{"compound": "NiVTe", "space_group": "P-3m1", "method": "r²SCAN+rVV10", "calculated E_g^SOC [eV]": 0.00}
{"compound": "cubic Sr₁₁Al₄Sn₃", "space_group": "#225", "method": "r²SCAN", "calculated E_g^SOC [eV]": 0.00}
{"compound": "tetragonal TiGeTe", "space_group": "#129", "method": "HSE", "calculated E_g^SOC [eV]": 0.00}
{"compound": "ZrPtCuAl", "space_group": "F-43m", "method": "r²SCAN", "calculated E_g^SOC [eV]": 0.00}
{"compound": "AgPt2Te3", "space_group": "P-3m1", "method": "HSE", "calculated E_g^SOC [eV]": 0.00}
{"compound": "HfZrAg3", "space_group": "P4/nmm", "method": "r²SCAN", "calculated E_g^SOC [eV]": 0.00}
{"compound": "Os4Al13", "space_group": "C2/m", "experiment": "band gap = 0 eV (a metal, no gap)", "method": "r²SCAN", "calculated E_g^SOC [eV]": 0.00}
{"compound": "NbTeSe2", "space_group": "P2/m", "method": "r²SCAN+rVV10", "calculated E_g^SOC [eV]": 0.00}
{"compound": "ullmannite-type PdSbS", "space_group": "P213", "method": "HSE", "calculated E_g^SOC [eV]": 0.00}
{"compound": "tetragonal Mn₂Au", "space_group": "#139", "experiment": "band gap = 0 eV (tetragonal I4/mmm, metallic, no gap)", "method": "r²SCAN", "calculated E_g^SOC [eV]": 0.00}
{"compound": "La2YAu", "space_group": "Imm2", "method": "r²SCAN", "calculated E_g^SOC [eV]": 0.00}
{"compound": "tetragonal PtCuAg", "space_group": "#107", "method": "r²SCAN", "calculated E_g^SOC [eV]": 0.00}